Simulation summary

crystal  symmetry  system  experimental value  method  calculated widest gap near the Fermi level [eV]  calculated gap between filled and empty levels [eV]
Ba2O6TiZr  Fm-3m  -  Ba2O6TiZr (alloy, Pm-3m): band gap 3.3 eV (diffuse reflectance)  PW91  2.263  2.263
Sc3In2N5  C2/m  Ti substituting for Sc (site 1 of 2), 1 in 9  -  DFT (PBEsol)  1.232  0.000
BrGaS  -  atomically thin sheet  -  PBEsol+D3(BJ)  1.369  1.369
O2SSc2  P6_3/mmc  neutral S(i), 30-atom cell  -  B3LYP  2.187  2.187
Cd4SSe2Te  P3m1  neutral Cd(Se) (site 2 of 2), 32-atom cell  -  HSE06@PBE  0.695  0.429
ordered Cs0.5Rb0.5I  P4/mmm  -  -  HSE06@PBE  4.478  4.478
C6Si5Sn  R3  N(C) (site 4 of 4), 1 in 12  -  PBE+D3(BJ)  2.387  0.000
Cl4PtRb2  P4/mmm  Pd(Pt), 1 in 4  -  DFT (PBEsol)  1.537  1.537
monoclinic HfO2  -  neutral Hf(i), 24-atom cell  undoped HfO2 (monoclinic, P21/c): band gap 6.0 eV (approximate)  HSE06@PBE  3.268  0.812
W2SSeTe2  P3m1  neutral H interstitial, 24-atom cell  -  rev-vdW-DF2  0.363  0.000
Li2TaNbO6  R3  neutral Li vacancy (site 2 of 2), 40-atom cell  -  DFT (PBE)  3.302  0.000
rock-salt PbSe  -  -  band gap 0.28 eV (cubic, direct)  HSE06 hybrid DFT  0.801  0.801
Al2O3  R3m  N substituting for O (site 2 of 3), under -2% of biaxial strain in the (0001) plane, 8.33% N  undoped Al2O3 (hR10, R-3c): band gap 8.7 eV (ceramic, >99% purity)  r2SCAN meta-GGA  3.022  1.221
GeN4Si2  Pm  -  -  DFT (PBE)  3.520  3.520
ordered Ge0.5Si2.5N4  I-4  neutral V(N) (next to 3 Si), 28-atom cell  -  HSE06 hybrid DFT  2.033  0.000
Al2MnO4 spinel  Fd-3m  -  -  AM05  2.470  2.470
Al2PSb  P-4m2  -  -  DFT (PBE)  0.647  0.647
HfO4Sn  P-42_1m  Ge(Hf), 1 in 4  -  DFT (PBEsol)  2.062  2.062
BrIn  Cmcm  -  band gap 2.13 eV (single crystal, 2 K, wavelength-modulated absorption)  vdW-DF-C09  0.960  0.960
rutile F2Zn  P4_2/mnm  -  band gap 7.0 eV  PBE0@PBE  6.973  6.973
willemite-II N4Si3  -  Al(Si), 1 in 12  undoped N4Si3 (amorphous): band gap 5.0 eV (stoichiometric)  DFT (PBEsol)  3.845  0.000
antiferroelectric orthorhombic HfO3Pb  -  -  band gap 3.4 eV (perovskite, optical measurement)  DFT (PBE)  2.736  2.736
GaInSeTe  R3m  under -2.4% of biaxial strain in the (0001) plane (on the ordered crystal's own axes)  -  PBE+D3  0.784  0.784
Al2GaInO6  P-3m1  -  -  HSEsol  4.534  4.534